How well do first-principles methods describe EuIr2P2 (P3221)?

### Lattice constant c
| source | value | notes |
|---|---|---|
| PBE+U | 7.127 Å | calculated |
| lab | 7.055 Å | - |

### Lattice constant a
| source | value | notes |
|---|---|---|
| PBE+U | 6.747 Å | calculated |
| lab | 6.671 Å | - |